Calculated properties

When FeB4 (Pnnm) is measured, the volume is 7.28 Å³/atom (diffraction). DFT-PBEsol predicts that FeB4 (Pnnm) has an average volume per atom of 7 Å^3/atom.
DFT-PBE gives AlInS₃ (R32) a θ_D from elastic constants of 358.5 K.
MACE-MPA-0 (machine-learned potential) gives an Y(La) center in TaLaMg₂O₆ (R3̄) (site fraction 1/4) an energy of substitution of -0.3 eV.
DFT-PBE predicts that B₂NP (P3m1) has an average volume per atom of 9 Å^3/atom.
PET-OMat-S (machine-learned potential) gives a neutral N vacancy (next to 4 In and 2 Sc) in ScInN2 (Pmmn) (32-atom cell, from the pure elements) a formation enthalpy of 1.9 eV.
PET-OMat-S (machine-learned potential) gives YScIn2N4 (Pmm2) a Hill-averaged shear modulus G_H of 86.73 GPa, a Young's modulus (Voigt–Reuss–Hill average) of 219.9 GPa, a Voigt-Reuss-Hill Poisson ratio ν_VRH of 0.268, a polycrystalline longitudinal sound velocity of 6.412 km s⁻¹, a polycrystalline transverse sound velocity of 3.612 km s⁻¹ and a θ_D from elastic constants of 507.5 K.
DFT-PBEsol gives the (110) beta-HgS surface (10.4 Å slab) a surface energy of 0.2 J/m².
DFT (LDA) predicts that the (010) ordered Ga₀.₅Al₀.₅Sb surface (Cm) (5.6 Å slab) has a near-Fermi-level density of states (DOS, window half-width ≈ 0.2 eV) of 0.354 states/eV per atom.
PBE0@PBE gives the (110) Pb₃Se₂Te surface (I4/mmm) (12.5 Å slab) an electron affinity (EA) of 3.2 eV.
PBE0@PBE predicts that the (11-20) surface of Cd2SSe (P3m1) (4.2 Å film) has an electron affinity (EA) of 3.2 eV.
DFT-PBE predicts that TiIrSi2 (Pmc21) has a heat of formation of -0.5 eV atom⁻¹.
LAK gives a Sr(Li) center in ZnLiSb (Pmmn) (+0.5% biaxial strain in the (100) plane, 1/8 doping) a near-Fermi-level density of states (DOS, window half-width ≈ 0.4 eV) of 0.096 states/eV per atom.
revPBE gives the (112̄0) CuPt-ordered Ga₀.₅Al₀.₅As surface (8.0 Å slab) an ionisation energy of 5.1 eV.
DFT-PBEsol gives a Ga(Ti) center in Ti₂HfSr₃O₉ (Cmmm) (site fraction 1/4) an energy of substitution of 5.7 eV.
DFT-PBEsol gives an Oᵢ× center in TaBaSbO₆ (P312) (27-atom supercell, elemental reference states) a formation enthalpy of 0.7 eV.
DFT-r2SCAN gives TiAl₂BaO₆ (R3̄) (remark: doubtful: it includes the strain energy of another functional's geometry) a heat of formation of -3.3 eV atom⁻¹.